Simulation summary

HSE gives fluorite-type PtAl2 (Fm-3m) (-2.4% uniaxial strain along [111]) a volume of 17.0 Å³/atom. In experiments on unstrained PtAl2 (Fm-3m), the volume is 17.20 Å³/atom (diffraction).

HSE predicts that VCoGe (P63/mmc) has a volume of 12.1 Å³/atom.

SOGGA gives SrEuAu2P2 (Imm2) a volume of 21.4 Å³/atom.

DFT-LDA gives Al3N2As (P63mc) a volume of 13.5 Å³/atom.

SevenNet-0+D3(BJ) (machine-learned potential) gives YCuS2 (P3m1) a volume of 19.7 Å³/atom. When YCuS2 (Pnma) is measured, the volume is 21.06 Å³/atom (diffraction).

r²SCAN predicts that Rb2AcYTe3S (Pm) has a volume of 38.4 Å³/atom.

PET-MAD-S 1.6 (machine-learned potential) predicts that Ga2AlN2P (Imm2) (+1.6% biaxial strain in the (001) plane) has a volume of 13.9 Å³/atom.

HSE predicts that orthorhombic tridymite (SiO2) (C2221) (-3% uniaxial strain along [001]) has a volume of 15.0 Å³/atom. Experimentally, unstrained SiO2 (C2221) has a volume of 15.08 Å³/atom (diffraction).

GGA-PBEsol gives InGa2AlSb4 (P3m1) a volume of 30.2 Å³/atom.

HSE predicts that CsO2Cl (C2/c) has a volume of 29.2 Å³/atom.

MS1 gives LiHSe (Cc) (-0.8% uniaxial strain along [001]) a volume of 18.3 Å³/atom.

DFT-LDA predicts that MgTe2 (Pnnm) has a volume of 28.8 Å³/atom. Experimentally, MgTe2 (Pa-3) has a volume of 28.89 Å³/atom (diffraction).

HSE predicts that Ta5Pt (C2/m) (+1.5% biaxial strain in the (100) plane) has a volume of 17.7 Å³/atom.

r2SCAN+SOC predicts that Cd3In (Pm-3m) has a volume of 22.6 Å³/atom.

r2SCANh gives cubic BP (-1.2% uniaxial strain along [001]) a volume of 11.5 Å³/atom. Experimentally, unstrained BP (F-43m) has a volume of 11.68 Å³/atom (diffraction).

r²SCAN predicts that Y2GeMoO8 (I-4) has a volume of 11.9 Å³/atom.

HSE gives V2NbCN2 (Imm2) a volume of 10.1 Å³/atom.

GGA-PBEsol gives Y4Bi3Sb (Cmmm) a volume of 29.9 Å³/atom.

SevenNet-0+D3(BJ) (machine-learned potential) gives BaHfN2 (I-42d) a volume of 19.3 Å³/atom.

r²SCAN predicts that PbSnSeS (Pmm2) has a volume of 27.4 Å³/atom.

GGA-PBEsol predicts that InP (-2% biaxial strain in the (110) plane) has a volume of 24.8 Å³/atom. Experiment gives unstrained InP (F-43m) a volume of 25.27 Å³/atom (diffraction).

r2SCAN+SOC predicts that Ba6NaCd2In3 (Immm) has a volume of 39.3 Å³/atom.

r²SCAN gives Pt2CuIn (P4/mmm) a volume of 15.4 Å³/atom.

r²SCAN predicts that TaIr (Pnma) has a volume of 16.2 Å³/atom. Experiment gives TaIr (Pmma) a volume of 15.47 Å³/atom (diffraction).

r²SCAN predicts that KLiZnS2 (I-4m2) has a volume of 20.5 Å³/atom.

MACE-MPA-0 (machine-learned potential) gives MoNi2 (P6/mmm) a volume of 12.3 Å³/atom.

r²SCAN predicts that SrAlPd2Ga (I-4m2) has a volume of 20.2 Å³/atom.

MACE-MPA-0 (machine-learned potential) predicts that YSc2In2N5 (Cm) (+4.5% biaxial strain in the (001) plane) has a volume of 13.5 Å³/atom.

GGA-PBEsol predicts that ZrNbAl3Ga (R3m) has a volume of 16.2 Å³/atom.

SCAN+rVV10 gives O (Cmcm) (at 1.5 GPa) a volume of 10.3 Å³/atom.

PET-MAD-S 1.6+D3(BJ) (machine-learned potential) predicts that Cs2GeF2Cl4 (I4/mmm) (at 3 GPa) has a volume of 23.7 Å³/atom.

GGA-PBEsol gives Mo (-3% uniaxial strain along [001]) a volume of 15.1 Å³/atom. When unstrained Mo (Im-3m) is measured, the volume is 15.58 Å³/atom (diffraction).